## rubidium tantalum fluoride (RbTaF$_6$) [Fm-3m, #225]
TM results
computed band gap: 6.50 eV

## PbCd$_2$SeTe$_2$ [Cm, #8], uniaxial [010] strain of -0.75%
r²SCAN results
lattice constant a: 15.46 Å
lattice constant b: 4.505 Å
lattice constant c: 6.671 Å
density: 5.845 g/cm³
mean distance to the nearest neighbour: 2.781 Å
shortest distance from Te to its first shell of neighbours: 2.837 Å

## zinc sulfide (ZnS) [P3m1, #156], (0001) plane strained biaxially by +1.6%
r²SCAN results
lattice constant a: 3.869 Å
lattice constant c: 24.70 Å
density: 4.042 g/cm³
mean distance to the nearest neighbour: 2.341 Å
shortest distance from S to its first shell of neighbours: 2.338 Å
longest distance from S to its first shell of neighbours: 2.357 Å
measured: unstrained ZnS (phase not stated): density 4 g/cm³

## Zr-Al-Mn compound ZrAl$_2$Mn$_3$ [P4/mmm, #123]
LDA results
remark: doubtful: it relaxed to a cell whose proportions differ from the given one's by over 8%
volume: 13.2 Å³/atom

## Zn2SiO4 [I-42d], at 6 GPa
r²SCAN results
lattice constant a: 6.915 Å
lattice constant c: 6.376 Å
density: 4.855 g/cm³
mean distance to the nearest neighbour: 1.716 Å
shortest distance from Si to its first shell of neighbours: 1.627 Å
longest distance from Si to its first shell of neighbours: 1.627 Å
measured: Zn2SiO4 (I-42d) at ambient pressure: a = 7.007, c = 6.464 Å (diffraction structure refinement); Zn2SiO4 (willemite, R-3) at ambient pressure: density 3.9 g/cm³

## Be$_2$SnSiAs$_4$ [I-4, #82], (110) plane strained biaxially by -1.6%
PET-OMat-S (machine-learned potential) results
remark: without LO-TO splitting
highest zone-center phonon: 569 cm-1

## yttrium lithium silicide (Y$_2$LiSi$_2$) [P4/mbm, #127]
PBEsol results
resistivity from phonons at 300 K (in the basal plane): 38.39 μΩ cm
resistivity from phonons at 300 K (along c): 102.4 μΩ cm
electron-phonon coupling constant λ: 0.407
electrons' mean free path at 300 K: 4.356 nm

## thallium aluminum phosphide (TlAl$_3$P$_4$) [P3m1, #156]
PBEsol results
volume: 21.9 Å³/atom